{"compound": "La2CoCuSb4 (lanthanum cobalt copper antimonide)", "space_group": "P-4m2", "system": "+1.5% biaxial strain parallel to (001)", "method": "r2SCAN+rVV10", "remark": "doubtful", "largest single-site spin moment (m_max) [μB]": 1.707}
{"compound": "LiFe6Ge4", "space_group": "R-3m", "system": "+0.75% biaxial strain in the (0001) plane", "method": "PBEsol", "largest single-site spin moment (m_max) [μB]": 1.619, "strain energy per atom [meV per atom]": 1.594, "mean in-plane stress σ∥ (positive = tensile) [GPa]": 2.661}
{"compound": "NaFeSn3O8 (sodium iron tin oxide)", "space_group": "Cm", "method": "r2SCAN", "largest single-site spin moment (m_max) [μB]": 4.130}
{"compound": "H4CoO2Cl2", "space_group": "C2/m", "experimental value": "ordered moment 3.3 μB (single crystal, for Co, neutron diffraction)", "method": "PBEsol", "largest single-site spin moment (m_max) [μB]": 2.518}
{"compound": "CuAlCr4S8 (copper aluminum chromium sulfide)", "space_group": "F-43m", "experimental value": "ordered moment 2.2 μB (for Cr, 2 K, powder neutron diffraction)", "method": "LDA", "largest single-site spin moment (m_max) [μB]": 2.679}
{"compound": "CrSBr (chromium sulfide bromide)", "space_group": "Pmmn", "system": "FM ordering", "experimental value": "CrSBr (orthorhombic FeOCl-type, Pmmn): ordered moment 3.09 μB (for Cr, 1.8 K, neutron powder diffraction)", "method": "r2SCAN", "largest single-site spin moment (m_max) [μB]": 2.883}
{"compound": "MnHg2Te3 (manganese mercury telluride)", "space_group": "Cm", "system": "under +4.5% shear between [010] and [001]", "method": "PBE", "largest single-site spin moment (m_max) [μB]": 4.702, "strain energy per atom [meV per atom]": 2.328, "shear stress [GPa]": 0.471}
{"compound": "Ba2CuMnF9 (barium copper manganese fluoride)", "space_group": "P21", "method": "PBE+U", "largest single-site spin moment (m_max) [μB]": 3.850}
{"compound": "MnCdSeTe", "space_group": "P3m1", "system": "in the CdZnSeTe lattice", "method": "r2SCAN", "largest single-site spin moment (m_max) [μB]": 4.461}
{"compound": "huebnerite manganese tungstate", "system": "AFM, alternating (100) planes", "experimental value": "MnWO4 (P2/c): ordered moment 4.6 μB (for Mn, at a low temperature, by neutron powder diffraction, on a polycrystal)", "method": "HSE06", "largest single-site spin moment (m_max) [μB]": 4.481}
{"compound": "Na2MnF6 (sodium manganese fluoride)", "space_group": "Fm-3m", "method": "PBE", "largest single-site spin moment (m_max) [μB]": 2.835}
{"compound": "MnCu2Nb2O8 (manganese copper niobium oxide)", "space_group": "C2/c", "method": "r2SCAN", "largest single-site spin moment (m_max) [μB]": 4.490}
{"compound": "KLiMn3O6 (potassium lithium manganese oxide)", "space_group": "C2", "system": "at 12 GPa", "method": "PBEsol", "largest single-site spin moment (m_max) [μB]": 3.363}
{"compound": "Ni2Zn3Si (nickel zinc silicide)", "space_group": "Fd-3m", "method": "PBE", "largest single-site spin moment (m_max) [μB]": 0.000}
{"compound": "MnSr3O4F", "space_group": "Cc", "method": "PBE+U", "largest single-site spin moment (m_max) [μB]": 3.710}
{"compound": "LaMn2PbO6 (lanthanum manganese lead oxide)", "space_group": "R32", "method": "r2SCAN", "largest single-site spin moment (m_max) [μB]": 3.410}